crystal; symmetry; method; V/N [Å³/atom]; experimental value
C₂₀H₃₆Sn₂; P-1; r2SCAN+rVV10; 8.7; -
ScGa₃; P6₃/mmc; r2SCAN meta-GGA; 17.1; ScGa3 (Pm-3m): volume = 17.17 Å³/atom (diffraction)
KTlAg2Cl6; R3; r2SCAN+rVV10; 26.1; -
Ti₅Ta₂Pd; Fmm2; r2SCAN meta-GGA; 16.8; -
K2EuIrO6; Fm-3m; r2SCAN meta-GGA; 14.4; -
CaMn₂Si₂C; P4/mmm; r2SCAN meta-GGA; 14.3; -
BaEuAg₂As₂; P-3m1; r2SCAN+rVV10; 25.2; -
MgIr₂Al; P4/mmm; r2SCAN meta-GGA; 13.9; -
Ni14PtZn; Amm2; r2SCAN meta-GGA; 11.1; -
SrMgNi₄; F-43m; r2SCAN meta-GGA; 14.8; -
BaB2Br8; C2/c; r2SCAN+rVV10; 30.3; -
BaNp₄O₁₂; C2/m; r2SCAN+U; 17.8; -
BaRuSb₂; Cmcm; r2SCAN+rVV10; 27.1; -
TlZnAlF₆; Imma; r2SCAN meta-GGA; 14.0; -
Rb3Ho2YSe6; C2/m; r2SCAN+rVV10; 29.9; -
Na₃MnIn₃O₈; R-3m; r2SCAN+U; 12.6; -
K₄Tl₃ScO₈; R-3m; r2SCAN meta-GGA; 15.2; -
Sc₃O₂S₂; C2/m; r2SCAN meta-GGA; 15.9; -
Cs₂Ca₂InCl₇; I4/mmm; r2SCAN+rVV10; 32.5; -
Sr₂La₂MgRu₃O₁₂; P2₁/c; r2SCAN meta-GGA; 12.2; -
YMgPd₄In₂; R-3m; r2SCAN meta-GGA; 18.0; -
RhPt5; P4/mmm; r2SCAN meta-GGA; 15.1; -
Np₂AsSe; P4/mmm; r2SCAN meta-GGA; 26.1; -
FeSeBr₇; Pc; r2SCAN+U+rVV10; 33.5; volume = 34.04 Å³/atom (diffraction)